BaVO3 (Pm-3m): theory against experiment

Lattice constant a: calculated: PBE 3.967 Å; r2SCAN 3.938 Å; PBEsol 3.915 Å | expt.: 3.943 Å (295 K, Rietveld analysis of diffraction data)